Formula & Space group & Case & Theory & Result & observed \\
\hline
Al2W3O12 & Pbcn & - & B3LYP & calculated band-gap energy 6.36 eV & - \\
hcp Cd & - & - & RPBE, Reuss's bound, as under hydrostatic pressure & bulk modulus 28 GPa & bulk modulus = 45 GPa \\
chalcopyrite ZnSiAs$_{2}$ & - & - & revPBE+D3 & high-frequency dielectric constant 12.2 & electronic permittivity = 10.475 (along c) \\
SrSeO4 & P21/c & on the r2SCAN structure & G₀W₀@HSE06 & calculated smallest valence-to-conduction band separation at the same k-point 7.86 eV & - \\
triclinic NaCaB$_{5}$O$_{6}$(OH)$_{6}$·5H$_{2}$O & P-1 & - & HSE06+D3 & E$_{form}$ -1.73 eV atom⁻¹ & - \\
orthorhombic Pb$_{4}$V$_{2}$O$_{4}$(Se$_{2}$O$_{5}$)(SeO$_{3}$)$_{4}$ & Fdd2 & - & r2SCAN & volume per atom 15.3 A^3/atom & volume = 15.07 Å³/atom (296 K, diffraction) \\
HT-lithium cobalt dioxide & - & - & r²SCAN+rVV10 & highest phonon frequency as q → 0 including the nonanalytic term 693 1/cm & - \\
monazite CePO$_{4}$ & - & - & r²SCAN0 & E$_{form}$ -3.40 eV atom⁻¹ & formation enthalpy = -1978 kJ/mol (monazite, 298 K) \\